## B-type scandium oxide (#12)
MACE-MPA-0 (machine-learned potential) results
volume: 11.4 Å³/atom
experiment: Sc2O3 (Ia-3): volume = 11.89 Å³/atom (296 K, diffraction)

## cubic antiperovskite Ca3NP
PBE+D3 results
volume: 20.5 Å³/atom
experiment: volume = 21.16 Å³/atom (diffraction)

## GeBi3SbS7 (P3m1)
LDA results
volume: 23.1 Å³/atom

## Ga2PSb (#160)
GGA-PBEsol results
volume: 24.2 Å³/atom

## InGa2PSb2 (#44)
r²SCAN results
volume: 27.7 Å³/atom

## CuPt-ordered GaAlAs2 (#160), +1.2% uniaxial strain along [0001]
PET-OMAD-S (machine-learned potential) results
volume: 23.0 Å³/atom

## Sr2HfRuO6 (#127), +2% biaxial strain in the (001) plane
PET-MAD-S 1.6 (machine-learned potential) results
volume: 13.2 Å³/atom

## CoNiCuGa (#216)
GGA-PBEsol results
volume: 11.3 Å³/atom